When Ba2IrO4 in I4/mmm (+1% biaxial strain in the (110) plane, other dimensions held) is calculated with HSE06, the calculated E_g is 0.00 eV. Measurements on Ba2IrO4 (I4/mmm) find a band gap of 0.11 eV (film, 295 K, optical absorption edge).

We ran HISS+SOC on In3GaAsPSb2 in Cm and found that its calculated E_g is 0.31 eV.

We ran PBEsol+SOC on Na2Al2S3Se in C2 and found that its calculated E_g is 3.23 eV.

We ran N12-SX on MoN2F4 in P-1 (at 4 GPa) and found that its calculated E_g is 1.94 eV.

We ran evGW0@r²SCAN on lanthanum tantalate in C2/c and found that its calculated E_g is 6.23 eV.

We ran PBEsol on PtNiSi in P3m1 (+1.2% uniaxial strain along [1-100]) and found that its calculated E_g is 0.00 eV. As measured, unstrained PtNiSi (P-62m) has a band gap of 0 eV (metallic, no gap).

We ran M06-SX on MgZn4SeTe4 in Imm2 and found that its calculated E_g is 2.38 eV.

We ran revPBE0 on magnesium mercury telluride (Mg3HgTe4) in P-43m and found that its calculated E_g is 2.66 eV.

When lanthanum cadmium tin germanide (LaCd2SnGe) in I4mm (with the lattice vectors of LaAg2SnGe) is calculated with HISS, the calculated E_g is 0.00 eV.

We ran PBEsol0 on sodium gold chloride (Na4AuCl3) in Pm-3m and found that its calculated E_g is 4.82 eV.

We ran HSE06 on beryllium copper indium telluride (Be2CuInTe4) in I-42m and found that its calculated E_g is 1.56 eV.

When LuMoO4Br in P-1 (uniaxial strain ε = +1.6% along [001]) is calculated with DD-RSH-CAM+SOC, the calculated E_g is 4.40 eV.

We ran r²SCAN on Sn3H12GaN in R3m and found that its calculated E_g is 4.01 eV.

We ran AM05 on intermetallic CoRh2Pd in I-4m2 and found that its calculated E_g is 0.00 eV.

When strontium manganese hydride (SrMn2H6) in P6/mmm is calculated with LDA+U, the calculated E_g is 0.00 eV.

We ran PBEsol on molybdenum mononitride in P63/mmc (-1.2% isotropic strain within the (11-20) plane) and found that its calculated E_g is 0.00 eV. When unstrained MoN (hexagonal, ordered, P63mc) is measured, the band gap is 0 eV (a metal, no gap).